Calculated properties

formula & symmetry & system & method & remark & result & observed \\
\hline
InBNP & P3m1 & - & r²SCAN & - & formation enthalpy -0.26 eV per atom & - \\
Sn & Imma & -3% biaxial strain in the (001) plane & PET-OMAD-S (machine-learned potential) & doubtful & volume 25.7 Å³ per atom & unstrained Sn (I41/amd): volume = 27.06 Å³/atom (298 K, diffraction) \\
Zn$_{2}$CdMgO$_{4}$ & C2 & atomic ordering with C2 symmetry & MACE-MPA-0 (machine-learned potential) & - & formation enthalpy -1.73 eV per atom & - \\
RbMg2AsSe & I-4m2 & - & PET-OMAD-S+D3(BJ) (machine-learned potential) & - & volume 30.7 Å³ per atom & - \\
Mo$_{2}$Nb$_{2}$Se$_{7}$Te & Pm & - & PBE+D3(BJ) & - & formation enthalpy -0.69 eV per atom & - \\
zinc blende gallium phosphide & - & - & GGA-PBEsol & - & formation enthalpy -0.41 eV per atom & formation enthalpy = -100.2 kJ/mol, or -0.5193 eV/atom (zincblende, 298 K) \\
Cd$_{6}$S$_{5}$Se & P$\bar{3}$m1 & - & GGA-PBE & doubtful & D(E) averaged from about 0.4 eV below to about 0.4 eV above E$_{F}$ 0.087 states/eV per atom & - \\
La2CrVO6 & P4/mmm & - & PBE+U & - & magnetic moment per atom 0.50 μB/atom & - \\
B2 ruthenium aluminide & Pm$\bar{3}$m & - & CHGNet 0.3.0 (machine-learned potential) & - & volume 13.5 Å³ per atom & volume = 13.39 Å³/atom (diffraction) \\
Cd$_{3}$PSb & Pmm2 & (001) in-plane biaxial strain of +1%, no out-of-plane cell relaxation & GGA-PBEsol & - & theoretical energy gap 0.00 eV & - \\
Sc2In2GaN5 & R3m & -1% biaxial strain in the (0001) plane & MACE-MPA-0 (machine-learned potential) & - & volume 11.6 Å³ per atom & - \\
ordered GaP$_{0.5}$As$_{0.5}$ & P3m1 & - & DFT-LDA & - & theoretical E$_{g}$ (direct) 0.843 eV & GaP0.5As0.5 (alloy, F-43m): smallest direct gap = 2.04 eV (polycrystal, 1e+17 carriers per cm³, 300 K, electroreflectance) \\